Simulation summary

| Compound | Symmetry | Case | experiment | Theory | Remark | Result |
|---|---|---|---|---|---|---|
| rhombohedral Hf2Zr2CN3 | No. 166 | - | - | PET-OMat-S (machine-learned potential) | - | cell volume per atom 12 Å³ per atom |
| tetragonal ordered Mg0.5Zn0.5O | No. 115 | -1.2% biaxial strain in the (001) plane | - | optB88-vdW | - | directional harmonic mean hole mass ⟨1/m_h*⟩⁻¹ 0.792 m_e; strain-induced change in total energy 0.951 meV/atom; direction-averaged in-plane stress σ_ip (positive for tension) -1.050 GPa |
| hexagonal Ge3C | No. 187 | - | - | GFN1-xTB (tight binding) | - | Hill shear modulus 15.54 GPa; Young's modulus (Voigt–Reuss–Hill average) 43.64 GPa; elastic stiffness constant C11 81.06 GPa; elastic stiffness constant C12 72.62 GPa; elastic stiffness constant C13 51.23 GPa; elastic stiffness constant C33 197.0 GPa |
| Fe2Co3Ag3 | Pmmm | - | - | MACE-MPA-0 (machine-learned potential) | without LO-TO splitting | highest Γ-point phonon frequency 224 cm⁻¹ |
| cubic silver sulphide | No. 224 | - | Ag2S (P21/c): volume 18.90 Å³/atom (diffraction) | r2SCAN | - | cell volume per atom 26 Å³ per atom |
| cubic Mg3Y2Sb4 | No. 215 | - | - | MACE-MPA-0 (machine-learned potential) | - | cell volume per atom 36 Å³ per atom |
| tetragonal Sr2NbZrO6 | No. 123 | at 2 GPa | - | PBEsol | - | unit-cell parameter a 4.059 Å; c 8.134 Å; mass per unit volume 5.644 g cm⁻³; mean distance to the closest neighbouring atom 2.185 Å; average nearest-neighbor distance at the 6-coordinate Zr site 2.045 Å |
| tetragonal silicon disulfide | - | -0.8% biaxial strain in the (001) plane | - | GW (G0W0 from PBE) | - | calculated band gap 4.6 eV |